* LiAuBr2 [#166]: r2SCAN50 calculated lowest direct bandgap 7.031 eV
* KMgCuSe2 [#13]: DFT-PBEsol calculated lowest direct bandgap 2.148 eV
* IrSbP [#14], +1.6% (001) biaxial strain: DFT-r2SCAN calculated lowest direct bandgap 1.075 eV
* K4ThSe4 [#12]: HSE03 calculated lowest direct bandgap 2.535 eV, Voigt–Reuss–Hill shear modulus 9.70 GPa, VRH Young's modulus 24.84 GPa, ν_VRH 0.280, polycrystalline longitudinal sound velocity 3.025 km s⁻¹, speed of sound (shear waves, polycrystal) 1.673 km s⁻¹
* In2Al5As6P [#160]: DFT-HSE06 calculated lowest direct bandgap 1.800 eV
* Sb2S3 (antimony sulfide) [#167]: HSEsol calculated lowest direct bandgap 1.832 eV, median energy of optical transitions 4.441 eV [measured: Sb2S3 (Pnma): smallest direct gap 1.72 eV (single crystal, direct, optical absorption)]
* SrBi2O6 [#162], uniaxially strained by +3% along [11-20]: evGW0@PBEsol calculated lowest direct bandgap 2.844 eV, median energy of optical transitions 8.701 eV
* CaHfS3 (calcium hafnium sulfide) [#148]: DFT-HSE06 calculated lowest direct bandgap 3.417 eV, median energy of optical transitions 6.781 eV
* CI2Se4 [#33], at 2 GPa: HSE06+D3 calculated lowest direct bandgap 2.256 eV, harmonic mean of the directional hole effective masses 1.469 mₑ
* Ca2ScBiO6 [#225]: GW (G0W0@r2SCAN) calculated lowest direct bandgap 4.565 eV
* In4GaP5 [#82]: WC calculated lowest direct bandgap 0.625 eV [measured: Ga0.2In0.8P (alloy, F-43m): band gap 1.54 eV (single crystal, 300 K, direct, absorption)]
* gahnite (zinc aluminate), +3.6% (111) biaxial strain: evGW0@PBEsol calculated lowest direct bandgap 6.007 eV
* KYbO2 [#166]: SCAN+rVV10 (remark: 4f levels left out) calculated lowest direct bandgap 4.589 eV
* B2S2O9 [#5], +1% (001) biaxial strain: r2SCANh calculated lowest direct bandgap 9.101 eV
* 3R-tungsten disulphide [#160], uniaxially strained by +1.5% along [1-100]: M06-2X calculated lowest direct bandgap 4.150 eV [measured: unstrained WS2 (3R, R3m): smallest direct gap 2.06 eV (77 K, A exciton transition energy, exciton binding not added)]
* CaNbNO2 [#140]: DFT-HSE06 calculated lowest direct bandgap 1.821 eV
* Na2LiCu3C6 [R32]: DFT-HSE06 calculated lowest direct bandgap 2.887 eV
* orthorhombic benzene (C6H6), +2.25% (010) biaxial strain, out-of-plane dimension fixed: HSE06+D3(BJ) (remark: doubtful: the cell isn't fully relaxed) calculated lowest direct bandgap 5.542 eV, harmonic mean of the directional hole effective masses 2.486 mₑ, strain energy per atom 0.450 meV/atom, ⟨σ∥⟩ (tension positive) 0.222 GPa [measured: unstrained C6H6 (Pbca): band gap 8.0 eV (upper end of the quoted range of measured gaps)]
* CaSi4O4 [#141]: DFT-PBEsol calculated lowest direct bandgap 0.868 eV
* β-magnesium pyrovanadate: HISS calculated lowest direct bandgap 5.413 eV, harmonic mean of the directional hole effective masses 2.988 mₑ
* Rb4CdAs2 [#166], fixed K4CdAs2 cell: GW (G0W0@HSE06) calculated lowest direct bandgap 2.015 eV
* In4Ga2Se5S [#156], at 4 GPa: HSE06+D3 calculated lowest direct bandgap 1.341 eV, harmonic mean of the directional hole effective masses 0.258 mₑ
* Al8P5As3 [#38]: mBJ calculated lowest direct bandgap 2.206 eV
* Li6PO5Br [#216]: DFT-HSE06 calculated lowest direct bandgap 7.047 eV
* C22F14 [C2/m], at 2 GPa: DFT (LDA) calculated lowest direct bandgap 1.931 eV [measured: C22F14 (P21/c): optical gap 1.78 eV (film, spectroscopic ellipsometry)]
* CdTiN2 [P3m1]: r2SCAN+rVV10 calculated lowest direct bandgap 0.983 eV
* In3Ga2AsSb4 [#44]: DFT-HSE06 calculated lowest direct bandgap 0.186 eV
* Ga2SeSTe [Cc], +4.5% shear strain between [010] and [001]: B1WC calculated lowest direct bandgap 2.709 eV, median energy of optical transitions 5.949 eV
* C14H4S12 [P-1]: HSEsol+SOC calculated lowest direct bandgap 1.923 eV
* Mg2AgAlTe4 [#121]: BEEF-vdW calculated lowest direct bandgap 1.707 eV
* K3SF [#221]: DFT-r2SCAN calculated lowest direct bandgap 3.102 eV
* SnBr2I2 [#15], at 1.5 GPa: DFT (LDA) calculated lowest direct bandgap 1.720 eV